Calculated properties

Crystal	Space group	Case	Functional	Remark	Result	experiment
Sn3CuLa	I4mm	-	r2SCAN	-	electronic DOS in a window of about ±0.2 eV centered on the Fermi energy 0.414 states/eV per atom; direction-averaged Drude plasma frequency 5.299 eV; ab-plane unscreened plasma frequency 6.211 eV; ω_p ∥ c 2.659 eV; product of resistivity and electron mean free path, averaged over directions 15.35 10⁻¹⁶ Ω m²; ρλ perpendicular to the c-axis 11.62 10⁻¹⁶ Ω m²	-
AlGaNiRu	Pmmm	-	PBEsol	without LO-TO splitting	highest optical phonon frequency at Γ 374 cm⁻¹	-
ordered Ba0.5Ca0.5S	R-3m	+1.6% biaxial (0001) strain at constant perpendicular cell length	HSE06	-	average nearest-neighbor distance ⟨d_NN⟩ 3.013 Å; minimum first-shell coordination distance d_min of Ca 2.961 Å; distance from Ca to its farthest first-shell neighbor 2.961 Å	-
MgRbCl3	Pm-3m	-	WC	-	computed band-gap energy 4.07 eV	-
BiSc4Ag2AsSe4	C222	-	r2SCAN+rVV10+SOC	-	directional harmonic mean hole mass ⟨1/m_h*⟩⁻¹ 2.173 m_0	-
RuW2Ta	C2/m	-	r2SCAN+rVV10+SOC	-	electronic DOS in a window of about ±0.2 eV centered on the Fermi energy 0.696 states/eV per atom; average v_F 4.884 10⁵ m/s	-
Ga3In4P2As5	R3m	-	PET-OMAD-S (machine-learned potential)	-	V/N 25.1 A^3/atom	-
ZrVS3Te	P3m1	constrained to the HfZrS3Te lattice	r2SCAN+D3(BJ)	without LO-TO splitting	highest optical phonon frequency at Γ 330 cm⁻¹	-
ZrPdCuSn	F-43m	-	PBEsol	-	electronic DOS in a window of about ±0.2 eV centered on the Fermi energy 0.357 states/eV per atom; average v_F 6.370 10⁵ m/s	-
Sn8RhRu3	P422	+2% biaxial (100) strain at constant perpendicular cell length	rev-vdW-DF2	-	electronic DOS in a window of about ±0.4 eV centered on the Fermi energy 0.586 states/eV per atom	-
antiperovskite Sr3SnO	Pm-3m	-0.8% uniaxial strain along [001]	r2SCAN	-	V/N 27.1 A^3/atom	-
Al3BP3Sb	P3m1	-	AM05	-	V/N 20.0 A^3/atom	-
full-Heusler Ru2TiGe	-	-	vdW-DF-C09	-	electronic DOS in a window of about ±0.2 eV centered on the Fermi energy 0.054 states/eV per atom	-
ZrMn2CdO6	R3	-	evGW@r2SCAN	-	computed band-gap energy 2.77 eV	-
Sb2Se2Te	R-3m	-3% strain applied along the [11-20] axis	vdW-DF3-opt1	-	frequency of the lowest Γ-point optical mode (negative values denote imaginary frequencies) 55.54 cm⁻¹	-
ordered In0.5Al0.5As0.5Sb0.5	Pmmn	-	PBEsol	-	V/N 22.4 A^3/atom	-
In2AlMgSr2	Cm	+1.5% strain applied along the [010] axis	HSEsol+SOC	-	electronic DOS in a window of about ±0.2 eV centered on the Fermi energy 0.344 states/eV per atom; strain energy 1.485 meV atom⁻¹; uniaxial stress σ (positive in tension) 0.947 GPa	-
ordered Na1.5Li0.5SrO2	Cm	-	PBEsol	without LO-TO splitting	highest optical phonon frequency at Γ 465 cm⁻¹	-
GeO2	Ima2	+2% strain applied along the [100] axis	PET-OMat-S (machine-learned potential)	-	strain energy 1.107 meV atom⁻¹; uniaxial stress σ (positive in tension) 0.963 GPa	-
Cd2SCl2	P-3m1	-	LDA	-	V/N 21.4 A^3/atom	-
HfZnIn2N4	Pm	-	r2SCAN	-	theoretical density 7.548 g/cm3; average nearest-neighbor distance ⟨d_NN⟩ 2.059 Å; a-axis lattice constant 5.577 Å; b-axis lattice constant 3.507 Å; c lattice constant 5.956 Å; conventional unit cell angle β 90.52 °	-
BiInO3	Cm	-	HSE06	-	computed direct band gap 4.636 eV	-
RbNaMgO2	C2/c	-	r2SCAN	-	minimum first-shell coordination distance d_min of Mg 1.981 Å; distance from Mg to its farthest first-shell neighbor 2.009 Å	-
Cr3B4	Immm	-	r2SCAN	-	theoretical density 6.023 g/cm3; average nearest-neighbor distance ⟨d_NN⟩ 1.916 Å; a-axis lattice constant 2.897 Å; b-axis lattice constant 2.925 Å; c lattice constant 12.97 Å; first-shell ⟨d⟩ at the Cr site 2.202 Å	density 5.8 g/cm³ (orthorhombic, D7b type, calculated from lattice constants), a = 2.949, b = 2.992 Å (powder, X-ray diffraction, on the paper's own axes)
ordered AgSn0.5Ge0.5Br3	R3	-1.5% strain applied along the [0001] axis	HSE06	-	average transverse strain 0.291 %	-
Na2PdS2	Cmc21	-	r2SCAN+rVV10	-	electron effective mass m* 0.71 m_0	-
ordered W0.5Mo0.5O3	R3m	under an applied pressure of 4 GPa	MACE-MPA-0 (machine-learned potential)	-	frequency of the lowest Γ-point optical mode (negative values denote imaginary frequencies) -77.38 cm⁻¹	-
ordered Mg0.2Zn0.8Se0.6Te0.4	R3m	-	B3LYP	-	computed direct band gap 1.781 eV	-
AgPdSrBa	Amm2	+1% (001) biaxial strain	PBEsol	without LO-TO splitting	highest optical phonon frequency at Γ 126 cm⁻¹	-
NaCsTe	F-43m	-	SevenNet-0 (machine-learned potential)	-	formation energy per atom -0.89 eV atom⁻¹	-
ordered Mg0.25Cd0.25Zn0.5Se0.5S0.5	C2	-1.5% (001) biaxial strain	MACE-MPA-0 (machine-learned potential)	-	strain energy 2.544 meV atom⁻¹; average in-plane normal stress (+ tensile, − compressive) -1.135 GPa	-
CaBa2H6	Fm-3m	-	vdW-DF3-opt2	-	V/N 16.6 A^3/atom	-